DFT results

Task: estimate the DFT (r2SCAN) result for Ca4Fe5Ni6 [P-62m].
Answer: largest atomic magnetic moment 2.98 μ_B, magnetic polarization J 0.78 T, absolute value of the spin polarization at E_F 46 % and energy gain of the FM state over the most stable alternative spin configuration 21.7 meV per magnetic atom

Task: estimate the r2SCAN+rVV10 result for K2C2O4 (potassium ethanedioate) [Pbam].
Answer: formation energy per atom -1.72 eV per atom
In experiments on K2C2O4 (Pbam), the formation enthalpy is -1347 kJ/mol (powder, 298.15 K, solution calorimetry).

Task: estimate the DFT (r2SCAN) result for NiPa [Cmcm].
Answer: atomic volume 18.3 Å3/atom

Task: estimate the r2SCAN+rVV10 result for MgCdGe2As4 [I-4].
Answer: shear modulus 30 GPa and Young modulus 77 GPa

Q: What does DFT (r2SCAN) give for ZrScTe2 [P-3m1]?
A: The shear modulus is 49 GPa and the Young modulus is 121 GPa.

Task: estimate the DFT-PBEsol result for Sc4Mg3O9 [C2/m].
Answer: formation energy per atom -3.21 eV per atom

Q: What does DFT (r2SCAN) give for ScNbSi2O8 [I-4m2]?
A: The formation energy per atom is -3.15 eV per atom.

Q: What does DFT (r2SCAN) give for Ir2Ba7O14 [P1]?
A: The largest atomic magnetic moment is 0.72 μ_B, the magnetic polarization J is 0.00 T and the energy gain of the FM state over the most stable alternative spin configuration is -4.8 meV per magnetic atom.